Computed values

According to AM05, AlIn5P6 [Cm] has a calculated band gap of 0.82 eV.

At the DFT-HSE06 level, PbSi₇C₈ [P3m1] (pressure: 20 GPa) (remark: doubtful: the step to a band edge, which was taken from another method's bands, may not hold here) shows a calculated band gap of 0.66 eV.

At the DFT-r2SCAN level, HfSiO₄ [Pmc2₁] shows a calculated band gap of 5.27 eV. As measured, HfSiO4 (amorphous) has a band gap of 6.0 eV.

According to HSE06@PBE, molybdite (MoO₃) (uniaxial strain ∥ [100]: +2%, transverse dimensions constant) has a calculated band gap of 3.33 eV. As measured, unstrained MoO3 (Pnma) has a band gap of 2.9 eV.

At the DFT-PBE level, Ti₃CN₂ [P3̄m1] (+4.5% shear, axes [0001] and [112̄0]) shows a calculated band gap of 0.00 eV.

At the PW91 level, InCs₂SbBrCl₅ [I4mm] shows a calculated band gap of 0.90 eV.

According to DFT-HSE06, HgCdSTe [Pmm2] has a calculated band gap of 0.57 eV.

At the vdW-DF-cx level, YPd2Si2 [I4/mmm] (on the lattice of YNi2Si2) shows a calculated band gap of 0.00 eV. Experiment gives unstrained YPd2Si2 (I4/mmm) a band gap of 0 eV (a metal, no gap).